In the lab, the (100) surface of Sn (I41/amd) shows a work function of 4.4 eV ((100) face).
Task: estimate the r2SCAN meta-GGA result for the (100) surface of beta-Sn (space group I41/amd).
Answer: work function 4.2 eV

Task: estimate the Eliashberg theory (on r²SCAN's linear response, with PBEsol's spin-orbit correction) result for NbBi2 (space group I4/mcm) (spin-orbit: if heavy).
Answer: coherence length without defects in r2SCAN, with any correction for spin-orbit coupling 164 nm, spread of the superconducting gap over the Fermi surface in r2SCAN, with any correction for spin-orbit coupling 31 % and product of λ and the phonons' mean square energy in r2SCAN, with any correction for spin-orbit coupling 112 meV²

Experiment gives Zr3N4 (I-43d) a volume of 10.94 Å³/atom (diffraction).
Task: estimate the HSE06 hybrid DFT result for c-zirconium(IV) nitride (space group I-43d).
Answer: volume 11 Å³ per atom

Q: What does r²SCAN with the coupling to phonons give for trigonal HfNb6Mo5 (space group P3m1)?
A: The Sommerfeld coefficient γ in r2SCAN is 46.56 mJ/(mol K²).

Q: What does r2SCAN meta-GGA give for trigonal CaSi2B2O8 (space group P-3)?
A: The formation energy is -3.0 eV per atom.

Task: estimate the r²SCANh, of the electrons alone, at long wavelengths result for Cs2LuGaO4 (space group P1).
Answer: refractive index 1.728 and birefringence 0.008

Task: estimate the r²SCAN, from the optical spectrum result for monoclinic W6O15N (space group P2/m).
Answer: plasma energy of the free electrons 3.50 eV

As measured, BeI2 (Ibam) has a density of 4.325 g/cm³ (orthorhombic, 298 K).
Task: estimate the HSE06+D3 result for orthorhombic beryllium iodide (BeI2) (space group Ibam).
Answer: calculated least direct gap 4.76 eV, calculated band gap with spin-orbit coupling 4.25 eV, density 4.55 g/cm³ and energy above competing phases 16 meV/atom

Task: estimate the r2SCAN meta-GGA result for GaGe2P (space group I-42d).
Answer: density 4.70 g/cm³, energy above competing phases 186 meV/atom and cohesive energy 3.57 eV/atom

When PdS2 (Pbca) is measured, the band gap is 0.7 eV. When PdS2 (orthorhombic, Pbca) is measured, the density is 4.71 g/cm³.
Q: What does HSE06+D3 give for rhombohedral palladium disulfide (PdS2) (space group R-3m)?
A: The calculated least direct gap is 1.32 eV, the calculated band gap with spin-orbit coupling is 0.54 eV, the density is 5.14 g/cm³ and the energy above competing phases is 222 meV/atom.

Task: estimate the r2SCAN meta-GGA result for orthorhombic TlCu2SbS4 (space group Ama2) (temperature: 300).
Answer: lattice thermal conductivity along c at 300 K by the Boltzmann equation in r2SCAN 0.58 W/(m K)

Q: What does r²SCAN+rVV10 give for cubic Mg4Pd4GeSb3 (space group P-43m)?
A: The width of the clear window above the lowest plasmon is 0.06 eV, the width of the hyperbolic range of photon energy is 0.00 eV, the chroma C* is 55, the lightness L* is 74, the redness a* is 32 and the yellowness b* is 45.

Q: What does r2SCAN meta-GGA give for Ti3Nb4WC8 (space group R-3m)?
A: The formation energy is -0.7 eV per atom.

Task: estimate the DFT (PBEsol) result for cubic Li2CoZnH6 (space group Fm-3m).
Answer: bulk modulus 76 GPa

Task: estimate the r²SCAN+rVV10 result for Ca2In13Sb (space group P4/mmm).
Answer: volume 26 Å³ per atom

Task: estimate the r2SCAN meta-GGA result for triclinic Zn16Zr15TiN32 (space group P1).
Answer: formation energy -1.1 eV per atom

Task: estimate the r2SCAN meta-GGA result for CdSbP (space group P4122).
Answer: net magnetic moment 0.0 μB per atom

Q: What does linear response in r²SCAN give for hexagonal Li2ScTiB6 (space group P-6m2)?
A: The electron-phonon coupling λ is 0.46.

Task: estimate the r²SCANh result for ilmenite-type TiSnO3.
Answer: formation energy -2.6 eV per atom

Q: What does r2SCAN meta-GGA give for hexagonal Ba3Mg2Cd3 (space group P63/mcm)?
A: The width of the hyperbolic range of photon energy is 0.00 eV, the chroma C* is 5, the lightness L* is 84, the redness a* is -4, the yellowness b* is 3 and the least plasma energy over polarisations is 2.14 eV.

Q: What does r²SCAN+U give for orthorhombic Ni5GeO4(BO3)2 (space group Pnma)?
A: The density is 5.45 g/cm³.

Task: estimate the r2SCAN meta-GGA result for Co2Pd3 (space group R-3m).
Answer: shear modulus 68 GPa and Young's modulus 182 GPa

Task: estimate the HSE06 hybrid DFT result for orthorhombic Rb2MgHgCdTe4 (space group I222).
Answer: calculated least direct gap 2.19 eV and calculated band gap with spin-orbit coupling 1.97 eV

Q: What does r²SCAN+rVV10 give for cubic Li2BeGe (space group F-43m)?
A: The density is 3.27 g/cm³, the energy above competing phases is 49 meV/atom and the cohesive energy is 3.04 eV/atom.